Calculated properties

| compound | symmetry | case | functional | calculated band gap [eV] | experimental value |
|---|---|---|---|---|---|
| CSi₂O₆ | C2 | - | HSE06@PBE | 8.3 | - |
| yttrium monoaluminate | R32 | - | HSE06@PBE | 5.9 | - |
| ScYAl2O6 | P4/mmm | - | PBEsol | 1.8 | - |
| aluminium nitride | F4̄3m | with the lattice vectors of GaN | LDA+SOC | 3.2 | unstrained AlN (zincblende, F-43m): band gap 5.34 eV |
| WMoS₂Te₂ | Pm | under uniaxial strain of +1.6% in the [010] direction | vdW-DF-cx | 0.0 | - |
| Pb₃GeSe₄ | Pm3̄m | with the lattice vectors of Ba₃GeSe₄ | PBE0 | 1.6 | - |
| CoNi₂Ge₆ | I4/mmm | with the lattice vectors of CoNi₂Si₆ | PBE | 0.0 | - |
| Ce₂SbO₂ | I4/mmm | with the lattice vectors of Ce₂BiO₂ | SCAN | 0.0 | - |
| Ca₂P | R3̄m | (0001) biaxial strain, ε_∥ = -1.5%, ε_⊥ = 0 | PBE+D3(BJ) | 0.0 | - |
| MoReS₃Se | - | nanosheet | PBEsol | 0.0 | - |
| LaCo₂B₂ | I4/mmm | (001) biaxial strain, ε = +1.6% | r2SCAN | 0.0 | unstrained LaCo2B2 (I4/mmm): band gap 0 eV (metallic, no gap) |
| SnHfSe4 | Cmmm | - | PBEsol | 0.0 | - |